{"compound": "chalcopyrite ZnSiAs2", "space_group": "I-42d", "system": "-1% biaxial strain in the (100) plane", "method": "DFT (PBEsol)", "mean electron mass [electron masses]": 0.34}
{"compound": "InS (indium monosulfide)", "system": "ultrathin sheet", "method": "DFT-LDA", "remark": "without LO-TO splitting", "top optical phonon [cm⁻¹]": 297}
{"compound": "LaScO3 (lanthanum scandate)", "space_group": "P3m1", "method": "HSE06 hybrid DFT", "calculated band gap [eV]": 5.08, "observed": "LaScO3 (Pnma): band gap = 6.0 eV (onset of optical conductivity)"}
{"compound": "TiTaAl6", "space_group": "Cmmm", "system": "+1.5% biaxial strain in the (001) plane", "method": "PET-MAD-S 1.6 (machine-learned potential)", "volume [Å³ per atom]": 16.0}
{"compound": "SiO2 (silicon dioxide)", "space_group": "P6_422", "system": "-0.5% axial strain in the [11-20] direction", "method": "DFT (PBEsol)", "energy relative to the unstrained cell [meV/atom]": 0.154, "uniaxial stress, positive in tension [GPa]": -0.612}
{"compound": "TaVO5", "space_group": "P4/nmm", "method": "optB86b-vdW+U", "calculated band gap [eV]": 2.07}
{"compound": "IrPtGeSi", "space_group": "Pm", "system": "+1% biaxial strain parallel to (010)", "method": "DFT (PBEsol)", "density of states within about 0.2 eV of the Fermi level [states/eV per atom]": 0.171, "energy relative to the unstrained cell [meV/atom]": 2.945, "mean in-plane stress, positive in tension [GPa]": 2.951}
{"compound": "SnZrS4", "space_group": "P3m1", "method": "rVV10", "remark": "doubtful: it includes the strain energy of another functional's geometry", "energy of formation [eV per atom]": -1.08}
{"compound": "BaSrNb2O6", "space_group": "P4/mmm", "method": "DFT (PBEsol)", "density of states within about 0.2 eV of the Fermi level [states/eV per atom]": 0.247}
{"compound": "Ti3VO6", "space_group": "Pm", "system": "under uniaxial strain of +2% in the [010] direction, other dimensions fixed", "method": "DFT (PBEsol)", "mean distance to the nearest neighbour [Å]": 1.976, "shortest distance from O to its first shell of neighbours [Å]": 1.920, "longest distance from O to its first shell of neighbours [Å]": 2.143}
{"compound": "wurtzite aluminum nitride", "method": "HSE06@PBE", "calculated smallest direct gap [eV]": 5.538, "observed": "band gap = 6.02 eV"}
{"compound": "Al2InGaO6", "space_group": "R3", "system": "-0.8% axial strain in the [11-20] direction", "method": "DFT (PBEsol)", "calculated smallest direct gap [eV]": 3.090}